Simulation summary

| compound | method | volume [Å³ per atom] | lab value |
|---|---|---|---|
| B19 TiAu | DFT-HSE06 | 16.9 | TiAu (Pm-3m): volume = 17.23 Å³/atom (diffraction) |